| Compound | Symmetry | Theory | Volume [Å³/atom] | experiment |
|---|---|---|---|---|
| ZrCo2 | Fd-3m | DFT-PBEsol | 13.1 | volume 13.89 Å³/atom (diffraction) |
| Rb3TaCO8 | Cm | PET-MAD-S 1.6 (machine-learned potential) | 17.4 | - |
| Heusler TiCu2Al | - | DFT (r2SCAN) | 13.4 | volume 13.66 Å³/atom (diffraction) |
| C8H12 | C2/c | HSE06+D3(BJ) | 8.4 | volume 7.89 Å³/atom (133 K, diffraction) |